Simulation summary

[PET-MAD-S 1.6 (machine-learned potential)] PtSiTi [Pnma, no. 62], lattice fixed to that of ZrPtSi: lowest zone-center optical phonon frequency (negative if imaginary) = 55.40 cm⁻¹
[DFT (PBE)] γ-Si3N4 [Fd-3m], at 4 GPa: average volume per atom = 8 Å³ per atom; vs lab value: Si3N4 (P63/m) at ambient pressure: volume = 10.39 Å³/atom (150 K, diffraction)
[LAK] MnPd2 [Pnma, no. 62], uniaxial strain ε = +1.5% along [001]: net spin moment = 0.0 μB/atom
[Stillinger-Weber (force field)] Hg6SSeTe6Zn2 [R3m, no. 160]: isotropic shear modulus μ (Hill approximation) = 16.52 GPa, Young's modulus (Voigt–Reuss–Hill average) = 44.51 GPa, elastic tensor component C11 = 71.52 GPa, elastic tensor component C12 = 36.87 GPa, elastic tensor component C13 = 35.66 GPa, elastic tensor component C33 = 76.03 GPa
[r2SCAN meta-GGA] AsCr2 [P4/nmm, no. 129], -1% (001) biaxial strain (remark: doubtful): net spin moment = 0.0 μB/atom
[DFT (PBEsol)] AsGaIn3N3 [P3m1, no. 156], +2% (11-20) biaxial strain: lowest zone-center optical phonon frequency (negative if imaginary) = 29.35 cm⁻¹
[PBE+rVV10L] AlCuO6Ti2 [R3, no. 146] (remark: doubtful): hole effective mass (harmonic mean over directions) = 4.828 m₀
[HSE06@PBE] MgO [Fm-3m], -1.5% biaxial strain in the (111) plane: computed band gap Eg = 6.7 eV; vs lab value: unstrained MgO (Fm-3m): band gap = 7.7 eV (approximate)
[DFT (PBEsol)] CCaNa4S [P-6m2, no. 187]: formation energy = 0.0 eV per atom
[DFT (PBE)] C2HfMoV [R3m, no. 160], lattice fixed to that of TiVMoC2: mean nearest-neighbour distance = 2.089 angstrom, mean distance d_avg of the 3 nearest atoms from the Hf site = 2.177 angstrom
[GFN1-xTB (tight binding)] GeSi2 [I-4m2, no. 119], -1% (001) biaxial strain: average volume per atom = 23 Å³ per atom
[DFT (PBEsol)] HgMnTe2 [Pmmm]: mean density of states in a window of roughly ±0.4 eV centred on EF = 0.351 states/eV per atom, maximum atom-resolved spin moment = 4.011 μB
[DFT-LDA] Zr2Se3S [Cm], -0.5% biaxial strain in the (100) plane (remark: doubtful: the gap is so narrow that the bands may be crossed or inverted): computed min. direct gap = 0.138 eV
[DFT (PBEsol)] Ge2N4Si [I-42d, no. 122]: static dielectric constant = 11
[r2SCAN meta-GGA] L10 PtFe [P4/mmm], at 6 GPa: mean density of states in a window of roughly ±0.4 eV centred on EF = 0.677 states/eV per atom, maximum atom-resolved spin moment = 3.210 μB; vs lab value: PtFe (P4/mmm): ordered moment = 2.8 μB (for Fe, by neutron diffraction, on a bulk sample)
[DFT (PBEsol)] AlSb, +4.5% (111) biaxial strain: strain energy per atom = 39.04 meV per atom, mean in-plane normal stress in the tension-positive convention = 4.457 GPa
[DFT (PBEsol)] Ca5CdO6 [Cm], -1.5% uniaxial strain along [100]: strain energy per atom = 1.294 meV per atom, uniaxial tensile stress (negative in compression) = -1.716 GPa
[MACE-MPA-0 (machine-learned potential)] NbO4Si [I41md, no. 109]: average volume per atom = 10 Å³ per atom
[SCAN] ordered Sc0.5In0.5N [P4/mmm, no. 123]: electron effective mass = 0.13 m₀
[r2SCAN+D3(BJ)] AuNdPb [P63/mmc, no. 194]: net spin moment = 1.3 μB/atom
[DFT (PBE)] NTi, +1% (110) biaxial strain: average volume per atom = 10 Å³ per atom; vs lab value: unstrained NTi (Fm-3m): volume = 9.51 Å³/atom (diffraction)
[DFT (PBEsol)] B4N3P [Pmm2, no. 25]: longest N bond length in the first coordination shell = 1.648 angstrom
[WC] Pd4GeSi3 [Pm], +3.6% biaxial strain in the (001) plane: mean density of states in a window of roughly ±0.2 eV centred on EF = 0.237 states/eV per atom
[GFN1-xTB (tight binding)] B3N2P [Imm2, no. 44] (remark: doubtful): hole effective mass (harmonic mean over directions) = 0.475 m₀